First-principles data

crystal & space group & system & expt. & functional & volume [Å³/atom] \\
\hline
Zr-Co compound ZrCo5 & #216 & - & - & r2SCAN & 13 \\
Tl2Li2SeTe & P4mm & - & - & vdW-DF3-opt1 & 25 \\
spinel Ni2GeO4 & - & - & - & r2SCAN & 10 \\
Ag-Cu-Al compound Ag4Cu3Al & #139 & - & - & r2SCAN & 15 \\
LaCu & P63/mmc & - & - & PBEsol & 24 \\
C1 F4 & #36 & external pressure of 2 GPa & C1 F4 (C2/c) at ambient pressure: volume 13.32 Å³/atom (diffraction) & rev-vdW-DF2 & 11 \\
Zr-Co-Cu compound ZrCoCu4 & #216 & - & - & EAM (force field) & 13 \\
barium titanium tin sulfide Ba2TiSnS6 & #99 & under biaxial strain of -2.4% in the (001) plane & - & PBEsol & 25 \\